First-principles data

Compound  Space group  Theory  V/N [Å^3/atom]  experiment
Cu4InSb  F-43m, no. 216  r2SCAN  15.3  -
Sc2FeInC  P4/mmm, no. 123  r2SCAN  16.3  -
LaNiPdSb2  P4/nmm  r2SCAN  21.8  -
CaNiF5  P21/c, no. 14  r2SCAN+U  13.3  -
AgPuO4  C2/m  r2SCAN+U  14.0  -
Cr3Rh  Pm-3n, no. 223  r2SCAN  13.4  -
PuP2O7  Pa-3, no. 205  r2SCAN  17.1  -
CaYAgTe3  P21/m, no. 11  r2SCAN+rVV10  29.7  -
FeB-type HfB  -  r2SCAN  12.9  -
W3Mo5  Amm2, no. 38  r2SCAN  15.7  -
C4H18Cl4CoN8O4  P21/c  r2SCAN+rVV10  9.9  volume 10.38 Å³/atom (293 K, diffraction)
SrPt2SnSb  P21/m, no. 11  r2SCAN  23.1  -
C24H32Lu2O22  P-1  r2SCAN+rVV10  9.3  -
Sr6P2NBr3  C2/m, no. 12  r2SCAN+rVV10  28.9  -
C8H12ClNO2  Cc, no. 9  r2SCAN+rVV10  9.5  volume 10.14 Å³/atom (293 K, diffraction)
Sr3Ca2Ag  P-1  r2SCAN  43.4  -
La2Fe2Al  P4/mbm, no. 127  r2SCAN  22.4  -
Sr4Fe2WMoO12  P-1, no. 2  r2SCAN+U  12.4  -
Cs3Ho3NpS8  R-3m, no. 166  r2SCAN+rVV10  30.0  -
Pt3In4  R-3m, no. 166  r2SCAN  21.1  -
BaSr2Sc2O6  I4/mmm, no. 139  r2SCAN  15.8  -
CuCoMnO4  C2221  r2SCAN+U  10.3  -
Am(OH)3  P63/m, no. 176  r2SCAN  9.5  -
Y2MnAl3  R-3m, no. 166  r2SCAN  20.1  -